rubidium silver telluride RbAg3Te2 (P-3m1), +1.6% biaxial strain in the (0001) plane, other dimensions held by HSE => calculated Eg (direct) 2.825 eV
Ga4Al3As3Sb4 (R3m) by SOGGA11 => cell volume per atom 26.4 Å³/atom
CuAl2-type Fe2B by SCAN (remark: doubtful: it includes the strain energy of another functional's geometry) => E_f -0.30 eV/atom; vs experimental value: formation enthalpy = -71 kJ/mol
TiMo3S5Se3 (P3m1) by optPBE-vdW => cell volume per atom 19.9 Å³/atom
intermetallic Zr2AuZn (Pmm2) by vdW-DF-cx => DOS within ~0.2 eV of EF 0.973 states/eV per atom, mean Fermi velocity ⟨vF⟩ 2.787 10⁵ m/s
ZnAlAsS (R3m), +3% biaxial strain in the (10-10) plane by LDA (remark: doubtful) => direction-averaged optical dielectric constant 8.044, n_avg (long-wavelength limit, mean over directions) 2.836
CdSbI (P21/m) by HSE06+D3(BJ) => average electron effective mass 0.18 m0
PbSiCSn (P3m1) by optB88-vdW => DOS within ~0.2 eV of EF 0.327 states/eV per atom, mean Fermi velocity ⟨vF⟩ 7.458 10⁵ m/s
Hf2SiO (P63/mmc) by BEEF-vdW => cell volume per atom 14.7 Å³/atom
TeAsCl (P3m1) by LDA (remark: without LO-TO splitting) => highest phonon wavenumber at q = 0 (without LO–TO splitting) 246 cm^-1
Sr3ZnN2O (P4/mmm) by MACE-MPA-0+D3(BJ) (machine-learned potential) (remark: without LO-TO splitting) => highest phonon wavenumber at q = 0 (without LO–TO splitting) 657 cm^-1
scandium aluminum nitride ScAlN2 (Pmmn), +3% uniaxial strain along [100] by SevenNet-l3i5 (machine-learned potential) => total energy per atom referenced to zero strain 9.826 meV/atom, uniaxial tensile stress (negative in compression) 10.16 GPa
IrOCl (P3m1) by DD-PBE0 => calculated band gap 1.91 eV
magnesium lead iodide MgPb2I6 (C2/m), -3% uniaxial strain along [010] by rVV10 => lowest optical-branch frequency at the BZ center (negative for an imaginary mode) 13.65 cm^-1
CoCN2 (P63/mmc) by HSE (remark: without LO-TO splitting) => highest phonon wavenumber at q = 0 (without LO–TO splitting) 2046 cm^-1
BeAg2SiS4 (I-4) by GGA-PBEsol => average electron effective mass 0.23 m0
YGaSe3 (P3m1), on the lattice of YInSe3 by HSE06+D3(BJ) => calculated Eg (direct) 0.778 eV
MgAs2O6 (P-31m), -1.6% uniaxial strain along [11-20] by HSE => calculated Eg (direct) 5.769 eV, total energy per atom referenced to zero strain 2.659 meV/atom, uniaxial tensile stress (negative in compression) -5.344 GPa
GeSi3 (P-4m2), at 2 GPa by r²SCAN => calculated band gap 0.52 eV
3R-MoSe2 (R3m), +1.5% uniaxial strain along [1-100] by r²SCAN+D3(BJ) => lowest optical-branch frequency at the BZ center (negative for an imaginary mode) 169.6 cm^-1
PdZn3N (Pm-3m) by HSE => Poisson's ratio (Hill) 0.381, longitudinal sound velocity vl (polycrystalline) 4.530 km/s, transverse acoustic velocity vT in polycrystalline form 1.988 km/s, θD from the mean sound velocity 280.1 K
HfSnSe3S (Cm) by PBEsol0 (remark: doubtful: it includes the strain energy of another functional's geometry) => alloy formation enthalpy from the P3m1 parent compounds HfSnS4 and HfSnSe4 4.268 meV/atom
Ca4AsSbO (I4mm), +1.6% biaxial strain in the (100) plane by GGA-PBEsol => total energy per atom referenced to zero strain 3.967 meV/atom, mean in-plane stress σ∥ (positive = tensile) 1.703 GPa
intermetallic ScPtPd2 (P4/mmm), at 10 GPa by MACE-MPA-0 (machine-learned potential) (remark: without LO-TO splitting) => highest phonon wavenumber at q = 0 (without LO–TO splitting) 235 cm^-1
magnesium lead sulfide Mg2PbS3 (P-3m1) by PET-MAD-S 1.6 (machine-learned potential) => elastic constant C44 47.76 GPa, Poisson's ratio (Hill) 0.243, longitudinal sound velocity vl (polycrystalline) 5.173 km/s, transverse acoustic velocity vT in polycrystalline form 3.013 km/s, θD from the mean sound velocity 363.4 K
barium lanthanum niobium oxide Ba2LaNbO6 (I4/m) by r²SCAN+rVV10 => cell volume per atom 16.0 Å³/atom; vs experimental value: Ba2LaNbO6 (C2/m): volume = 15.61 Å³/atom (300 K, diffraction)
rubidium iron selenide RbFeSe2 (I-4m2) by r²SCAN (remark: not the ground state; doubtful: it relaxed to a cell whose proportions differ from the given one's by over 8%) => E_f -0.75 eV/atom
Y3CuSnS7 (P63), +3% biaxial strain in the (0001) plane, other dimensions held by HSE => calculated Eg (direct) 2.648 eV
YScCS (P63mc) by HSE (remark: without LO-TO splitting) => highest phonon wavenumber at q = 0 (without LO–TO splitting) 599 cm^-1
ZnAsS3 (C2/m), +0.5% biaxial strain in the (001) plane by HSE06+D3 => unit cell dimension a 6.103 Å, unit-cell parameter b 10.58 Å, c lattice constant 6.904 Å, crystallographic density Dx 3.697 g/cc, nearest-neighbor distance averaged over all atoms 2.234 Å, shortest Zn–neighbor distance in the first coordination shell 2.566 Å
intermetallic MgTaAu2 (I4/mmm) by PET-OMat-S (machine-learned potential) => E_f -0.16 eV/atom
BAl2P2As (P3m1) by GGA-PBEsol (remark: without LO-TO splitting) => highest phonon wavenumber at q = 0 (without LO–TO splitting) 647 cm^-1